Formula	Symmetry	Case	Theory	E_form [eV atom⁻¹]	experiment
lanthanum cobaltate (LaCoO3)	Pnma	spin-unpolarized	r²SCAN+U	-2.53	LaCoO3 (R-3c): formation enthalpy -1232 kJ/mol, or -2.554 eV/atom (powder, 298.15 K, acid solution calorimetry)
cupric telluride (CuTe)	Pmmn	spin-unpolarized	PBE	-0.07	CuTe (Pmmn): formation enthalpy -23.5 kJ/mol (give or take 0.016, at 298 K, from the electromotive force of cells)
barium titanium osmium oxide Ba3Ti2Os2O12	Pn-3m	-	r2SCAN	-2.54	-
CsPbBr2Cl	Pnma	-	PBEsol	-1.38	-
lithium calcium vanadium oxide LiCaVO4	Cc	-	r²SCAN+rVV10	-2.90	-
HfTi2Ni9 intermetallic	P63/mmc	-	PBEsol	-0.51	-
Co2NiCu2 intermetallic	R-3m	-	r2SCAN	0.07	-
Na5LaP8O24	P422	-	r2SCAN	-2.51	-
Bi2Mn2Se5	P-3m1	-	r2SCAN	-0.62	-
Li5CN3	Cm	-	r2SCAN	-0.58	-
K2SiBr6	Fm-3m	-	r²SCAN+rVV10	-1.31	-
cesium nickel iodide Cs3Ni2I7	Pmm2	-	r²SCAN+rVV10	-1.00	-
Mg7Ag intermetallic	Fm-3m	-	r2SCAN	-0.01	-
La2Zr2As2O3	I4/mmm	-	r2SCAN	-2.62	-
lithium manganese oxide Li2Mn2O3	I-4m2	-	r2SCAN	-1.90	-
actinium niobium oxide AcNbO4	I41/a	-	HSE06	-3.26	-